crystal	space group	case	functional	remark	result	experimental value
TaCoAgAl	F-43m, cubic	keeping the TaRuAgAl lattice	DFT (r2SCAN)	-	⟨d_NN⟩ 2.733 Å; average distance from the Co site to its 8 nearest neighbors 2.733 Å	-
In7P5As2	I-4m2, tetragonal	-	GFN1-xTB (tight binding)	-	B_0 63 GPa	-
WTiMo2Te8	Imm2, orthorhombic	ε_[010] = -2.4%, uniaxial	optPBE-vdW	-	density of states N(E) averaged over approximately E_F ± 0.4 eV 0.412 states/eV per atom	-
InCr4NiSe8	F-43m, cubic	ε_[001] = +0.75%, uniaxial	BEEF-vdW	doubtful	density of states N(E) averaged over approximately E_F ± 0.4 eV 0.396 states/eV per atom; spin polarization near the Fermi level 78.81 %; largest atomic spin magnetic moment 3.027 Bohr magnetons	-
LaTeO	Cmce, orthorhombic	-	MACE-MPA-0 (machine-learned potential)	-	wavenumber of the lowest-lying optical phonon at the Brillouin zone centre (negative if imaginary) 52.08 cm-1	-
Ag3TeO3F3	R3, rhombohedral	-	CAM-B3LYP	doubtful: it relaxed to a cell whose proportions differ from the given one's by over 8%	calculated band gap 4.86 eV	-
InBPSb	P3m1, trigonal	ε_[1-100] = -1.2%, uniaxial	PBEsol+D3	doubtful: the gap is so narrow that the bands may be crossed or inverted	calculated band gap 0.04 eV	-
TiNi2Ga	P4/mmm, tetragonal	(001) plane strained biaxially by +1.6%, remaining dimensions unchanged	hybrid DFT (HSE06)	-	calculated band gap 0.00 eV	-
Pt3PdIn2	P4/mmm, tetragonal	-	PET-MAD-S 1.6 (machine-learned potential)	doubtful: the cell is unstable against strain in DFT	shear modulus (VRH average) 41.51 GPa; Hill Young's modulus E_H 114.4 GPa; elastic stiffness coefficient c11 186.9 GPa; elastic stiffness coefficient c12 134.3 GPa; elastic stiffness coefficient c13 142.5 GPa; elastic stiffness coefficient c33 201.5 GPa	-
Ag3In5	Cm, monoclinic	-	DFT (r2SCAN)	doubtful	density of states N(E) averaged over approximately E_F ± 0.2 eV 0.279 states/eV per atom	-
SnSi2O6	C222	on the lattice of Si2GeO6	DFT-PBEsol	-	electron effective mass 0.63 m0	-
VWMoPd	I4mm, tetragonal	-	PET-OMat-S (machine-learned potential)	-	ΔE_f -0.04 eV per atom	-
CoNi12Li3	P4/mmm, tetragonal	-	PBEsol+SOC	-	magnetization M 0.50 μB/atom	-
WSbBi	I4/mmm, tetragonal	-	hybrid DFT (HSE06)	-	calculated band gap 0.00 eV	-
SrMg2Ag2	I4/mmm, tetragonal	keeping the SrMg2Zn2 lattice	DFT-PBEsol	-	calculated band gap 0.00 eV	-
NaAlSe2	I-42d, tetragonal	-	DFT (r2SCAN)	-	V/N 26.1 A^3/atom	NaAlSe2 (C2/c): volume 24.88 Å³/atom (diffraction)